First-principles data

K2(NO3)(N3) (Pmc21) | DFT-HSE06 | theoretical least direct gap 3.43 eV
Al2SnTe (I-42d) | DFT-HSE06 | theoretical least direct gap 1.74 eV | density 4.11 g/cm³ | energy above competing phases 74 meV/atom
WZ aluminum arsenide | r2SCANh | theoretical least direct gap 2.77 eV | density 3.71 g/cm³; vs expt.: AlAs (zinc blende, F-43m): smallest direct gap 3.03 eV (300 K); AlAs (zincblende, F-43m): density 3.76 g/cm³
LaAg3O6 (#12) | DFT-HSE06 | theoretical least direct gap 2.03 eV
CsLa2Ag3Te5 (#63) | DFT-HSE06 | theoretical least direct gap 2.03 eV
GeSiB2As4O13 (P1) | DFT-HSE06 | theoretical least direct gap 5.90 eV | theoretical band gap with spin-orbit coupling 5.82 eV | density 2.73 g/cm³ | energy above competing phases 53 meV/atom
Zr6TaSbO17 (#46) | DFT-HSE06 | theoretical least direct gap 4.31 eV
KFeS2 (C2/m) | DFT-HSE06 | theoretical least direct gap 2.62 eV
RuW2Te4 (P-1) | DFT-HSE06 | theoretical least direct gap 0.58 eV
Sn(PO4)F (#62) | DFT-HSE06 | theoretical least direct gap 5.07 eV
CaFe3Ti4O12 (R3) | DFT-HSE06 | theoretical least direct gap 2.22 eV | density 4.75 g/cm³ | energy above competing phases 31 meV/atom
LiSi7B6 (Cmce) | DFT-r2SCAN | theoretical least direct gap 0.27 eV
inverse spinel magnesium gallate (#91) | DFT-HSE06 | theoretical least direct gap 4.90 eV | theoretical band gap with spin-orbit coupling 4.76 eV
AlRhO3 (C2/m) | DFT-r2SCAN | theoretical least direct gap 1.82 eV
CsTaW2N6 (#141) | DFT-HSE06 | theoretical least direct gap 1.98 eV
CaY2S4 (Fd-3m) | DFT-HSE06 | theoretical least direct gap 3.53 eV
trifluorosulfonium tetrafluoroborate (#160) | DFT-HSE06 | theoretical least direct gap 7.87 eV
stannite Cu2CdGeTe4 | DFT-HSE06 | theoretical least direct gap 0.74 eV
scacchite (MnCl2) (R-3m) | r2SCAN+U+rVV10 | theoretical least direct gap 4.03 eV
Sn2Ta2O7 (Fd-3m) | HSEsol | theoretical least direct gap 2.42 eV | theoretical band gap with spin-orbit coupling 2.25 eV | density 8.05 g/cm³ | energy above competing phases 136 meV/atom; vs expt.: density 8.33 g/cm³ (sukulaite, synthetic)
TlGaAl2As4 (I-4) | DFT-HSE06 | theoretical least direct gap 1.39 eV
Mg2SnGeN4 (#82) | DFT-HSE06 | theoretical least direct gap 2.96 eV | theoretical band gap with spin-orbit coupling 2.95 eV
Cu3AgP8 (#1) | DFT-HSE06 | theoretical least direct gap 1.55 eV
Sr3Ta2O8 (#15) | DFT-HSE06 | theoretical least direct gap 5.67 eV | theoretical band gap with spin-orbit coupling 5.66 eV | density 6.28 g/cm³ | energy above competing phases 48 meV/atom
Ta4W7O31 (Cm) | DFT-HSE06 | theoretical least direct gap 3.26 eV
GeSb2O5 (#36) | vdW-DF-cx | theoretical least direct gap 2.58 eV
HgZn2Sb3 (Pbca) | DFT-HSE06 | theoretical least direct gap 0.62 eV
PbSn2O6 (P42/mnm) | DFT-HSE06 | theoretical least direct gap 1.69 eV | theoretical band gap with spin-orbit coupling 1.71 eV
RhTa5O14 (P2/c) | DFT-HSE06 | theoretical least direct gap 2.89 eV
InGaN2 (#122) | DFT-HSE06 | theoretical least direct gap 1.50 eV; vs expt.: In0.5Ga0.5N (alloy, wurtzite, P63mc): band gap 1.75 eV (film, 295 K, optical absorption)
NaCdBSe3 (P-1) | r2SCANh | theoretical least direct gap 2.86 eV | theoretical band gap with spin-orbit coupling 2.71 eV | density 4.28 g/cm³ | energy above competing phases 91 meV/atom
Zn2OSe (#122) | DFT-HSE06 | theoretical least direct gap 1.84 eV